Computed values

anhydrite (CaSO4) (space group Cmcm), -0.8% uniaxial strain along [100] by GGA-PBEsol -> atomic volume 12.6 Å³/atom [measured: unstrained CaSO4 (Cmcm): volume = 12.71 Å³/atom (diffraction)]
Sn3Ga2Ba (space group P6/mmm) by r2SCAN+SOC -> atomic volume 28.2 Å³/atom